First-principles data

* orthorhombic ordered Ta₀.₅Nb₀.₅As₀.₅P₀.₅ in Pmm2, +0.8% uniaxial deformation along [010]: GGA-PBEsol density of states within about 0.2 eV of the Fermi level 0.148 states/eV per atom, energy relative to the unstrained cell 0.659 meV/atom, uniaxial stress, positive in tension 1.708 GPa
* monoclinic TaRuS₄ in P2₁/c, at 15 gigapascals: r²SCAN longest distance from Ta to its first shell of neighbours 2.440 Å, change in volume -8.412 %
* orthorhombic ordered ZnS₀.₅Se₀.₂₅Te₀.₂₅ in Pmm2: MACE-MPA-0 (machine-learned potential) (remark: without LO-TO splitting) highest zone-center phonon frequency 280 cm⁻¹
* ScInGaAlS6 in R3, -0.5% biaxial strain in the (11-20) plane: optB88-vdW computed smallest direct gap 1.727 eV
* AuBiSSe in R3m, at 3 GPa: GGA-PBEsol volume 27.8 Å³ per atom
* HfRhGe in P-62m, at 6 GPa: r²SCAN density of states within about 0.2 eV of the Fermi level 0.563 states/eV per atom
* tetragonal germanium disulfide (GeS₂) in P4₂/nmc: DFT-LDA volume 20.9 Å³ per atom [expt.: GeS2 (I-42d): volume 22.88 Å³/atom (diffraction)]
* body-centered cubic nickel: GGA-PBE density 8.879 g/cm³, mean distance to the nearest neighbour 2.425 Å, lattice constant a 2.800 Å, mean distance from the Ni site to its 8 nearest neighbours 2.425 Å [expt.: Ni (Fm-3m): density 8.902 g/cm³ (99.95% pure); Ni (bcc, Im-3m): a = 2.82 Å (film, for GaAs(001), epitaxial on GaAs(001), grown at 170 K)]
* cubic Cs₂VPbCl₆ in Fm3̄m, lattice parameters set to Cs₂VPbBr₆ values: HSE net magnetic moment 0.30 μB per atom
* trigonal VSnS₂Se₂ in P3m1: GGA-PBE net magnetic moment 0.18 μB per atom
* cubic cesium germanium bromide in Pm3̄m: PET-OMat-S+D3(BJ) (machine-learned potential) volume 34.0 Å³ per atom
* tetragonal Sr₃RuFeO₇ in I4mm: PBE+U volume 13.5 Å³ per atom
* CrSe2 in P-3m1: r2SCAN+rVV10 formation energy -0.64 eV per atom
* trigonal Ni₃AuInBi in P3m1: GGA-PBE (remark: doubtful: it includes the strain energy of another functional's geometry) formation energy 0.08 eV per atom
* MgGeSi2P4 in I-4: RPBE (remark: doubtful: it includes the strain energy of another functional's geometry) formation energy -0.14 eV per atom
* monoclinic ordered GaP₀.₅Sb₀.₂₅As₀.₂₅ in Cm, +2.4% (001) biaxial strain: GGA-PBEsol energy relative to the unstrained cell 9.965 meV/atom, mean in-plane stress, positive in tension 2.944 GPa
* orthorhombic La₂Ag₃Pd₃Al₄ in Amm2: vdW-DF-C09 volume 19.0 Å³ per atom
* bcc iron in Im3̄m: r²SCAN volume 11.7 Å³ per atom [expt.: volume 11.77 Å³/atom (300 K, diffraction)]
* silicon-III, at 3 gigapascals: r²SCAN (remark: without LO-TO splitting) highest zone-center phonon frequency 484 cm⁻¹ [expt.: Si (diamond cubic, Fd-3m) at ambient pressure: highest zone-centre phonon 520 cm⁻¹ (single crystal, micro-Raman)]
* orthorhombic FeCoNi₂ in Pmmm, -2% (001) biaxial strain: EAM (force field) volume 10.8 Å³ per atom
* cubic Ag₂SeBr₆ in Fm3̄m: SevenNet-0 (machine-learned potential) formation energy -0.13 eV per atom
* monoclinic thallium carbonate (Tl₂CO₃) in C2/m, +4.5% (010) biaxial strain: r²SCAN mean electron effective mass 0.84 electron masses
* cubic AuZn₃ in Pm3̄m: GGA-PBE volume 15.5 Å³ per atom [expt.: AuZn3 (Pm-3n): volume 15.43 Å³/atom (diffraction)]
* rhombohedral thallium bismuth sulfide (TlBiS₂) in R3̄m: SevenNet-l3i5 (machine-learned potential) (remark: without LO-TO splitting) highest zone-center phonon frequency 225 cm⁻¹
* ZrMoN2 in R-3m: r²SCAN lattice constant a 3.198 Å, lattice constant c 14.98 Å, density 8.081 g/cm³, mean distance to the nearest neighbour 2.228 Å, shortest distance from N to its first shell of neighbours 2.228 Å, longest distance from N to its first shell of neighbours 2.230 Å
* orthorhombic CoFe in Cmmm: GGA-PBEsol net magnetic moment 2.14 μB per atom [expt.: CoFe (CuZn type, Pm-3m): saturation moment per atom 2.35 μB (0 K, ordered state)]
* cubic In₄PN₃ in P4̄3m: GFN1-xTB (tight binding) shear modulus (Hill average) 24.02 GPa, Young's modulus (Hill average) 64.91 GPa, elastic constant C11 99.76 GPa, elastic constant C12 58.98 GPa, elastic constant C44 26.80 GPa, Poisson's ratio (Hill average) 0.351
* monoclinic Ge₅Si₂C₃ in Cm, at 12 gigapascals: GGA-PBEsol volume 12.8 Å³ per atom
* monoclinic SnWO₅ in Cc, at 2 gigapascals: r²SCAN lattice constant a 12.98 Å, lattice constant b 4.818 Å, lattice constant c 5.500 Å, density 7.668 g/cm³, mean distance to the nearest neighbour 1.871 Å, shortest distance from Sn to its first shell of neighbours 1.939 Å
* γ-copper(I) bromide in F4̄3m, +2% (001) biaxial strain: rev-vdW-DF2 volume 23.2 Å³ per atom [expt.: unstrained CuBr (F-43m): volume 23.09 Å³/atom (diffraction)]
* rhombohedral Cr₃ReSi₄ in R3: MACE-MPA-0 (machine-learned potential) shear modulus (Hill average) 124.5 GPa, Young's modulus (Hill average) 313.0 GPa, elastic constant C11 372.6 GPa, elastic constant C12 126.2 GPa, elastic constant C13 138.5 GPa, elastic constant C33 379.1 GPa
* trigonal gadolinium oxide (Gd₂O₃) in P3̄m1, lattice parameters set to Y₂O₃ values: DFT-LDA net magnetic moment 2.80 μB per atom